Computed values

Pt2AgIrCu4Al12 in Cm | DFT-PBEsol | volume: 15 Å^3/atom
TaMo6 in I4/mmm | EAM (force field) | volume: 16 Å^3/atom
Mn in P6_3/mmc | DFT-PBEsol | volume: 10 Å^3/atom [experiment: Mn (I-43m): volume = 12.21 Å³/atom (298 K, diffraction)]
Sr3Sn2GeF18 in R32 | GAM | volume: 17 Å^3/atom
MgInBr3 in Pnma | DFT-PBEsol | volume: 28 Å^3/atom [experiment: volume = 28.69 Å³/atom (diffraction)]
Mg5HfAg4 in P4/mmm | DFT-PBEsol | volume: 18 Å^3/atom
WHfTe2S2 in Cm | rVV10 | volume: 24 Å^3/atom
HgZn2Se3 in Cc | DFT-HSE06 | volume: 25 Å^3/atom
NaLa2TlSe4 in P2/m | WC | volume: 30 Å^3/atom
Ca3PtAl3Sn2 in P-62m | DFT-r2SCAN | volume: 23 Å^3/atom
Pb3Sn2S3Te2 in Cm | PET-MAD-S 1.6 (machine-learned potential) | volume: 29 Å^3/atom
NaScAs2O7 in C2 | DFT-PBEsol | volume: 13 Å^3/atom
Sc4Rh2CoNi in C2/m | DFT-PBEsol | volume: 16 Å^3/atom
ZrIr2Co in C2/m | BEEF-vdW | volume: 15 Å^3/atom
MgVCo2 in P4/mmm | DFT-PBEsol | volume: 13 Å^3/atom
Ba2IrCu in R3m | DFT-PBEsol | volume: 33 Å^3/atom
BaYAs in I4/mmm | DFT-PBEsol | volume: 30 Å^3/atom
BiCoO3 in Pnma | DFT-r2SCAN | volume: 11 Å^3/atom
ZrTi6Sn4 in R-3m | DFT-PBEsol | volume: 19 Å^3/atom
BaNiF6 in R-3m | r2SCAN+rVV10 | volume: 13 Å^3/atom
TiMo2 in I4/mmm | DFT-r2SCAN | volume: 16 Å^3/atom
CdTe in I4/m | PET-OMAD-S+D3(BJ) (machine-learned potential) | volume: 39 Å^3/atom [experiment: CdTe (F-43m): volume = 34.01 Å³/atom (diffraction)]
Rb2NiBr4Cl2 in I4/mmm | DFT-r2SCAN | volume: 29 Å^3/atom
LiSn2Cl5 in P1 | MACE-MPA-0 (machine-learned potential) | volume: 30 Å^3/atom
Ti2VO4 in Fdd2 | DFT-r2SCAN (remark: doubtful) | volume: 10 Å^3/atom
LaYbH2O4 in Pm | mBEEF | volume: 12 Å^3/atom
CaAg2GeS2Se2 in C2 | DFT-HSE06 | volume: 24 Å^3/atom
Ti5Ge in Cmmm | PET-OMAD-S (machine-learned potential) | volume: 16 Å^3/atom
LuScTl2Se4 in P2/m | DFT-r2SCAN | volume: 27 Å^3/atom
Mg2Ni3In in P6_3/mmc | DFT-PBEsol | volume: 15 Å^3/atom
Sc2Te3 in R-3 | SevenNet-l3i5 (machine-learned potential) | volume: 31 Å^3/atom [experiment: Sc2Te3 (Fddd): volume = 29.41 Å³/atom (298 K, diffraction)]
Sr3Bi2O in Cmcm | DFT-r2SCAN | volume: 31 Å^3/atom